First-principles data

CdS (P63mc) | BLYP+D3 | computed bandgap energy 1.20 eV; vs observed: CdS (phase not stated): band gap = 2.4 eV (direct, bulk)
cubic NbMnCoIn intermetallic (F-43m), lattice fixed to that of NbMnCoAl | PBEsol | mean nearest-neighbour distance 2.546 Å | mean distance between the indium site and the 8 closest atoms 2.546 Å
rhombohedral ordered Cd0.8Hg0.2S0.2Se0.8 (R3m), at 6 gigapascals | PBE | volume per atom 26.2 Å³ per atom
rhombohedral ordered LiTa0.5Nb0.5O3 (R-3), ε_biax = +3.6% in the (0001) plane | rSCAN | computed bandgap energy 2.92 eV
orthorhombic B5N2P3 (Imm2), ε_biax = +1% in the (010) plane | PBEsol | strain energy Es 2.918 meV atom⁻¹ | half-trace of the in-plane stress tensor (compression negative) 5.214 GPa
Mg2TiSiO6 (R3), -2% uniaxial strain along [1-100] | rigid-ion Morse (force field) | volume per atom 9.8 Å³ per atom
monoclinic ordered GeS0.5Se0.5 (Pm), ε_biax = +3% in the (001) plane | r2SCAN+rVV10 | longest S–X distance (X = first-shell neighbor) 2.482 Å | out-of-plane strain normal to (001) -1.773 %
cubic tin lead zirconium oxide (Sn2PbZrO6) (Fm-3m) | HSE06@PBE | computed bandgap energy 2.86 eV
ScB2N3 (Cm) | PBE | mean first-shell distance ⟨R⟩ for the Sc site 2.094 Å
rhombohedral ordered Mg0.5Zn0.5HfO3 (R3) | PBEsol | conduction-band effective mass 0.42 m₀
orthorhombic ordered Mo0.5W0.5N (Imm2) | PBE | ρ 12.46 g/cm3 | mean nearest-neighbour distance 2.172 Å | lattice constant a 2.871 Å | lattice parameter b 5.749 Å | c lattice constant 4.972 Å | mean distance between the molybdenum site and the 6 closest atoms 2.200 Å
PdNi2 (P-3m1) | PW91 | DOS within ~0.2 eV of EF 1.601 states/eV per atom | average Fermi velocity 2.629 10⁵ m/s | degree of spin polarisation around EF -76.03 % | maximum site-projected spin moment 0.751 Bohr magnetons
Cd7S2Se5 (Immm), Immm order with 43% unlike pairs | PET-MAD-S 1.6 (machine-learned potential) | volume per atom 22.1 Å³ per atom
monoclinic AlNbO4 (C2/m), +5.4% shear strain between [001] and [010] | MACE-MPA-0 (machine-learned potential) | strain energy Es 7.929 meV atom⁻¹ | shear stress 3.839 GPa
aluminum antimonide | LDA (remark: without LO-TO splitting) | highest Γ-point phonon frequency 317 cm^-1; vs observed: highest zone-centre phonon = 319 cm⁻¹ (infrared reststrahlen reflectivity)
hexagonal WSeTe (P-6m2), ε_biax = +0.75% in the (0001) plane | PBE+D3(BJ) | out-of-plane strain normal to (0001) -0.298 %